- InGa5Te6 (Cm): SevenNet-0+D3(BJ) (machine-learned potential) formation energy -0.30 eV per atom
- ScTaMnCo (P4mm), (110) surface, 6.5 Å film: GGA-PBEsol (remark: doubtful) density of states within about 0.2 eV of the Fermi level 1.452 states/eV per atom
- NiCo (R-3m, rhombohedral): MEAM (force field) volume 11.0 Å³ per atom
- Bi, thin (11-20)-oriented layer, thickness ≈ 9 Å, Ge substituted for the outermost Bi: PBE+SOC work function 4.25 eV
- FeV, thin (110)-oriented layer, thickness ≈ 10 Å, Co substituted for the outermost V: GGA-PBE (remark: doubtful) magnetic moment 1.00 μB per atom
- chalcopyrite-type SnZnP2(110) surface, slab thickness = 6.0 Å: HSE06@PBE calculated smallest direct gap 1.022 eV; vs measured: SnZnP2 (chalcopyrite, I-42d): band gap 1.45 eV (300 K, direct, undoped)
- In2MgN2(11-20) surface (R-3m, rhombohedral), slab thickness = 5.0 Å: GGA-PBE work function 4.18 eV
- hexagonal ZnSe(10-10) surface, slab thickness = 7.0 Å: GGA-PBE electron affinity 3.90 eV; vs measured: ZnSe (F-43m): electron affinity 4.09 eV (approximate value)
- B82-AlZr2(11-20) surface (P63/mmc, hexagonal), slab thickness = 9.7 Å: GGA-PBEsol mean distance to the nearest neighbour 2.836 Å, distance between the film's outermost nuclei 7.282 Å, shortest distance between two atoms 2.780 Å
- PdCoTe4 (P2/m, monoclinic), neutral boron interstitial, biaxially strained by -1.6% in (001) (hexagonal {10-10}), supercell of 24 atoms, referenced to the elemental phases: PET-OMat-S (machine-learned potential) formation energy 2.07 eV
- ordered W0.5Mo0.5, thin (001)-oriented layer, thickness ≈ 10 Å, indexed as {211} in the underlying cubic cell, Nb substituted for the outermost W: GGA-PBEsol density of states within about 0.2 eV of the Fermi level 0.676 states/eV per atom
- Pb2ZrTiO6 (Pmm2), Bi substituting for Pb, 25% Bi: r²SCAN calculated widest gap near the Fermi level 2.679 eV, calculated gap between filled and empty levels 0.000 eV
- Ta3N5 (Cmcm), (010) surface, 10.2 Å film: WC electron affinity 4.72 eV
- NbFeCoSi (F-43m), (110) surface, 4.1 Å film: GGA-PBEsol surface energy 2.15 J/m²
- Sn2ZrS6 (C2/m, monoclinic): HSE06@PBE calculated band gap 1.54 eV
- ordered Mg0.5Cd0.5Se(10-10) surface (P63mc, hexagonal), slab thickness = 3.7 Å: GGA-PBE electron affinity 3.65 eV
- Nb2Cr2CN (P4mm), (110) surface, 6.4 Å film: SevenNet-l3i5 (machine-learned potential) surface energy 2.00 J/m²
- Cu2HgZn (Pmmm), (110) surface, 4.3 Å film: PW91 work function 4.39 eV
- ordered W0.5Mo0.5O3 (P4mm, tetragonal), vanadium replacing tungsten, sublattice concentration 1/4: PBE+U calculated widest gap near the Fermi level 0.237 eV, calculated gap between filled and empty levels 0.000 eV
- ordered Hf0.5Zr0.5N (P4/nmm, tetragonal), neutral vacant zirconium site, 32-atom supercell, referenced to the pure elements: GGA-PBE (remark: doubtful: it includes the strain energy of another functional's geometry) formation energy 2.35 eV
- hexagonal-diamond Ge (P63/mmc, hexagonal), neutral oxygen interstitial, +1.2% biaxial (0001) strain, 36-atom supercell, elemental reference states: LDA formation energy -1.92 eV
- CuP2(001) surface (P21/c, monoclinic), slab thickness = 7.0 Å: PBE+D3(BJ) electron affinity 5.27 eV
- Cd2PbHg3S3Se3 (P31m): PET-OMat-S (machine-learned potential) shear modulus (Hill average) 10.42 GPa, Young's modulus (Hill average) 28.92 GPa, highest zone-centre vibration of the computed cell 268.7 cm⁻¹, energy of mixing from CdHgSSe and PbHgSSe in the P3m1 structure -4.411 meV/atom
- ZnNiLa(10-10) surface (P-62m, hexagonal), slab thickness = 12.6 Å: LDA (remark: doubtful: it includes the strain energy of another functional's geometry) surface energy 1.39 J/m²
- GaSe (P-6m2, hexagonal): PBE+D3 hole mass (harmonic mean over directions) 0.195 m_e; vs measured: hole mass 1.1 m_e (epsilon (AB stacking), in the basal plane, 85 K, ARPES)
- ordered Cs0.5Rb0.5O (Imm2, orthorhombic): GGA-PBEsol formation energy -1.09 eV per atom
- PbAu2BaO4(010) surface (C2/m, monoclinic), slab thickness = 7.6 Å: MACE-MPA-0 (machine-learned potential) surface energy 0.34 J/m²
- Cd2Zn2S3Se (Cm, monoclinic): PW91 (remark: doubtful: it includes the strain energy of another functional's geometry) energy of mixing from Zn4S3Se and Cd4S3Se in the Cm structure 26.85 meV/atom
- AlN, neutral vacant nitrogen site in a sheet, N-rich limit, 32-atom supercell: optB88-vdW (remark: doubtful: it includes the strain energy of another functional's geometry) formation energy 5.34 eV
- ScZr3Si4 (Imm2), (100) surface, 7.6 Å film: GGA-PBE work function 3.95 eV
- 4H-SiC (P63mc), (10-10) surface, 8.0 Å film, hydrogen-capped: LDA ionization energy 5.16 eV
- CuAlSi2O6 (C2/c), Hg substituting for Al, 1 in 4: AM05 (remark: doubtful: it includes the strain energy of another functional's geometry) substitution energy 6.13 eV